BeKP (P63/mmc) by r2SCAN → volume 21 Å^3/atom
CuCs5Se3 (I4/mcm) by PBE → formation energy from the elements -0.9 eV per atom
Ru3Sc3PS2 (P-62m) by PBE → volume 15 Å^3/atom
Ca2SnO4 (Pbam) by r2SCAN → volume 13 Å^3/atom; vs expt.: volume 13.02 Å³/atom (diffraction)
HgIBr (Cm) by r2SCAN+D4 → formation energy from the elements -0.4 eV per atom
CsPbCl3 (C2/c) by r2SCAN+rVV10 → density 4.15 g cm⁻³, ΔE vs. competing phases 72 meV per atom, cohesive energy 3.33 eV per atom; vs expt.: CsPbCl3 (cubic perovskite, Pm-3m): density 4.168 g/cm³ (323 K, X-ray)
Cs2KSbF6 (P4/nmm) by HSE06 → computed smallest valence-to-conduction band separation at the same k-point 5.88 eV
NbHfO4 (P-1) by r2SCAN+D4 → magnetization M 0.0 μB per atom